[DFT (PBE)] ordered Si0.5Ge0.5 (space group R-3m, No. 166), -1.5% (11-20) biaxial strain: energy difference ΔE with respect to the unstrained lattice = 5.535 meV atom⁻¹, mean in-plane normal stress in the tension-positive convention = -2.698 GPa
[DFT (PBEsol)] ordered Ga0.75Al0.25Sb0.25As0.75 (space group Pm, No. 6): density = 5.010 g/cm^3, average nearest-neighbour interatomic distance = 2.477 angstrom, cell length a = 5.773 angstrom, lattice parameter b = 4.089 angstrom, c = 8.181 angstrom, β angle of the conventional unit cell = 90.07 degrees
[DFT (LDA)] lanthanum scandate (space group P3m1, No. 156): calculated direct band gap = 3.829 eV [measured: LaScO3 (Pnma): band gap = 6.0 eV (onset of optical conductivity)]
[MACE-MPA-0 (machine-learned potential)] HgSnS2 (space group P4/mmm, No. 123): bulk modulus B = 53 GPa